WSSe in Pm, +2.25% uniaxial strain along [001], other dimensions held; r²SCAN+D3(BJ); hole mass (harmonic mean over directions) 0.800 m_e
TiSn2Pt2S10 in P3m1; r²SCAN+rVV10; calculated band gap 0.3 eV
Sc-Pd-Zn-In compound Sc2Pd4ZnIn in R-3m; PET-OMAD-S (machine-learned potential); lowest optical phonon at the zone centre (negative if imaginary) 61.43 cm⁻¹
LaSn in Pm-3m; HSEsol+SOC; volume 30 Å³ per atom
CdGa4P4S in R3m, +1.5% biaxial strain in the (10-10) plane, other dimensions held; r²SCAN; energy relative to the unstrained cell 5.371 meV/atom; mean in-plane stress, positive in tension 2.852 GPa
HgPb3Se2Te2 in Cmmm; GFN1-xTB (tight binding); shear modulus (Hill average) 42.06 GPa; Young's modulus (Hill average) 108.6 GPa; Poisson's ratio (Hill average) 0.290; longitudinal speed of sound in a polycrystal 3.906 km/s; transverse speed of sound in a polycrystal 2.123 km/s; elastic Debye temperature 233.7 K
Bi2RuAlO6 (bismuth ruthenium aluminum oxide) in R-3, +1% biaxial strain in the (0001) plane; revTPSS; calculated band gap 0.0 eV
BaLaO6I in P312, on the lattice of BaLuO6I; MN12-SX; calculated band gap 4.0 eV
Ba5Ni2VO10 (barium nickel vanadium oxide) in I4/mmm; PBE+U; lattice constant a 5.484 Å; lattice constant c 19.25 Å
RbLi3Ga4H4 (rubidium lithium gallium hydride) in Pm; GGA-PBEsol; formation energy -0.2 eV per atom
neptunium diarsenide in P4/nmm; HSE; density of states within about 0.2 eV of the Fermi level 0.256 states/eV per atom; spin polarisation near the Fermi level 30.84 %; largest spin moment on one atom 2.991 μB [measured: ordered moment 1.45 μB (single crystal, for Np, ferromagnetic phase below 18 K, moments along c, neutron diffraction)]
MgCd2Hg2S5 (magnesium cadmium mercury sulfide) in C2/m; OFR2; density of states within about 0.2 eV of the Fermi level 0.215 states/eV per atom
Sr4Bi2S (strontium bismuth sulfide) in I4/mmm; TM; mean electron effective mass 0.08 electron masses
LuScTa2O8 (lutetium scandium tantalum oxide) in P2, +0.75% biaxial strain in the (100) plane; LAK; hole mass (harmonic mean over directions) 2.282 m_e
PbFI, nanosheet, +1% uniaxial strain in its plane, at right angles to a shortest lattice vector; N12-SX; electron affinity 3.8 eV
Gd3In5O12 (gadolinium indium oxide) in Ia-3d; PET-OMat-S (machine-learned potential); bulk modulus 122 GPa
Sr-Rh-Ag compound Sr4RhAg3 in R-3m; r²SCAN+rVV10; formation energy -0.2 eV per atom
Nb2S5 (niobium sulfide) in Pmma; GGA-PBEsol; density of states within about 0.4 eV of the Fermi level 0.558 states/eV per atom
HfZr2Pd4As4 (hafnium zirconium palladium arsenide) in Pm; TPSS (remark: doubtful: the average over energy may be far from the value at the Fermi level itself, and can even change the other way); density of states within about 0.4 eV of the Fermi level 0.238 states/eV per atom
Pt5Si3 (platinum silicide) in Pbam; DFT-LDA (remark: doubtful: it includes the strain energy of another functional's geometry); formation energy -0.6 eV per atom
CsCuF6 in R-3; RS-DDH; calculated band gap 4.8 eV
KH2PO3S in Cm; LAK; hole mass (harmonic mean over directions) 6.237 m_e
Ru2FeAl in Fm-3m, -1.6% biaxial strain in the (110) plane; r²SCAN (remark: not the ground state); mean in-plane stress, positive in tension -8.352 GPa
Nb2GeSe2 in R-3m, -2.4% uniaxial strain along [1-100]; r²SCAN+D3(BJ); volume 20 Å³ per atom
ordered InAs0.5P0.5 in P4/mmm; r²SCAN; volume 22 Å³ per atom
Sn5S2SeTe2 in R-3m; TM; calculated band gap 0.0 eV
4H-SnS2 in P63mc, -1% uniaxial strain along [11-20]; DD-r²SCANH; calculated band gap 2.5 eV [measured: unstrained SnS2 (4-layer polytype, P63mc): band gap 2.22 eV (optical absorption)]
Sc5Co4Sb (scandium cobalt antimonide) in P4/mmm; SevenNet-l3i5 (machine-learned potential); formation energy -0.4 eV per atom
Ti2TaAl3 in Cmmm; GGA-PBEsol; formation energy -0.4 eV per atom
LuGaCl6 (lutetium gallium chloride) in C2, on the lattice of InGaCl6; rev-vdW-DF2; median energy of the optical transitions 8.556 eV
AuTaBr6 (gold tantalum bromide) in R-3; SevenNet-0 (machine-learned potential); formation energy -0.8 eV per atom
InGa4P4Sb in Cm; GGA-PBEsol; calculated band gap 0.6 eV